Calculations on NaAuF4 [I4/mcm] with r2SCAN+D3(BJ) yield a calculated widest gap near the Fermi level of 2.457 eV and a calculated gap between filled and empty levels of 2.457 eV.
With HSE03, we obtain for the barium aluminum arsenide Ba3AlAs3 [No. 64] a calculated widest gap near the Fermi level of 1.050 eV and a calculated gap between filled and empty levels of 1.050 eV.
Calculations on P(O) (site 1 of 2) in HfZrSi2O8 [No. 82] (1 out of 16) with PBE0 (remark: doubtful) yield a calculated widest gap near the Fermi level of 2.504 eV.
Calculations on Zr(Hf) in hafnium oxide HfO2 [No. 137] (1 out of 8) with HSE06@PBE yield a calculated widest gap near the Fermi level of 6.460 eV and a calculated gap between filled and empty levels of 6.460 eV. In the lab, undoped HfO2 (phase not stated) shows a band gap of 5.65 eV (indirect).
With PBE+D3(BJ), we obtain for Ag(Mg) in strontium magnesium antimonide SrMg2Sb2 [No. 164] (1 out of 12) a calculated widest gap near the Fermi level of 1.027 eV and a calculated gap between filled and empty levels of 0.000 eV.
With PBEsol, we obtain for Se(Cl) (site 2 of 2) in K4Na4AsPCl2 [No. 6] (1 out of 4) a calculated widest gap near the Fermi level of 0.212 eV and a calculated gap between filled and empty levels of 0.000 eV.
With revTPSS, we obtain for the rubidium tantalum oxide Rb3TaO8 [No. 121] a calculated widest gap near the Fermi level of 3.761 eV and a calculated gap between filled and empty levels of 3.761 eV.
Calculations on wurtzite InP [No. 186] with r2SCAN yield a calculated widest gap near the Fermi level of 1.099 eV and a calculated gap between filled and empty levels of 1.099 eV. In the lab, InP (P63mc) shows a band gap of 1.42 eV (nanostructure, 300 K, photoluminescence).
Calculations on GaBAs2 [No. 160] with r2SCAN+D3(BJ) yield a calculated widest gap near the Fermi level of 0.375 eV and a calculated gap between filled and empty levels of 0.375 eV.
Calculations on GeSi2N4 [No. 6] with PBE yield a calculated widest gap near the Fermi level of 3.741 eV and a calculated gap between filled and empty levels of 3.741 eV.
Calculations on neutral V(Sc) (site 1 of 2) in scandium yttrium aluminum nitride Sc2Y2AlN5 [No. 160] (30-atom supercell) with PBE (remark: doubtful: the moment doesn't fit the electron count, so bands are partly filled on this k-mesh) yield a calculated widest gap near the Fermi level of 0.798 eV and a calculated gap between filled and empty levels of 0.000 eV.
Calculations on H2CoO2 [No. 12] with r2SCAN+rVV10 yield a calculated widest gap near the Fermi level of 1.389 eV and a calculated gap between filled and empty levels of 1.389 eV.
With r2SCAN, we obtain for Sb(Te) (site 5 of 5) in ordered Mg0.2Zn0.8Te [No. 8] (1 out of 15) a calculated widest gap near the Fermi level of 1.486 eV and a calculated gap between filled and empty levels of 0.000 eV.
With HSE03, we obtain for F(O) (site 1 of 6) in MgI2O6 [No. 4] (dopant: F, 8.33%) (remark: doubtful) a calculated widest gap near the Fermi level of 1.654 eV.
With PBE+D3(BJ), we obtain for a vanadium substitutional on tungsten (next to 6 S) in ordered WS1.5Se0.5 [No. 156] (dopant: V, 12.5%) a calculated widest gap near the Fermi level of 0.663 eV and a calculated gap between filled and empty levels of 0.000 eV.
Calculations on neutral V(Al) in InAlPSb [No. 160] (28-atom supercell) with mBJ (remark: doubtful) yield a calculated widest gap near the Fermi level of 0.441 eV.